Simulation summary

Al<sub>2</sub>SeSCl<sub>2</sub> [Pm, no. 6]
functional: rev-vdW-DF2
energy of formation: -1.33 eV per atom

magnesium gallium selenide (MgGa<sub>2</sub>Se<sub>4</sub>) [P-42m, no. 111]
functional: PBEsol
energy of formation: -0.75 eV per atom

MoPt2-type VPt<sub>2</sub> [Immm, no. 71]
functional: RPA@r2SCAN
energy of formation: -0.61 eV per atom
experiment: formation enthalpy -111.6 kJ/mol (direct synthesis calorimetry at 1473 K)

AuCO<sub>3</sub> [R-3c, no. 167]
functional: SevenNet-l3i5 (machine-learned potential)
energy of formation: -0.62 eV per atom